First-principles data

formula  space group  case  theory  remark  result  lab value
Cu  -  -  r2SCAN meta-GGA  -  volume 11.6 Å³/atom  volume = 11.58 Å³/atom (diffraction)
VNbC2  P-6  at the lattice parameters of TaNbC2  r2SCAN meta-GGA  -  D(E) averaged from about 0.4 eV below to about 0.4 eV above EF 0.597 states/eV per atom  -
In2Ni3Sn2  C2/m  -  PET-OMat-S (machine-learned potential)  doubtful: it relaxed to a cell whose proportions differ from the given one's by over 8%; without LO-TO splitting  highest phonon wavenumber at q = 0 (without LO–TO splitting) 206 1/cm  -
Al2AsPO8  P222  -2.4% biaxial strain in the (100) plane, other dimensions held  PBE+D3(BJ)  -  average nearest-neighbor distance 1.679 Å; minimum first-shell distance around P 1.571 Å; d_max from P to its first coordination shell 1.571 Å  -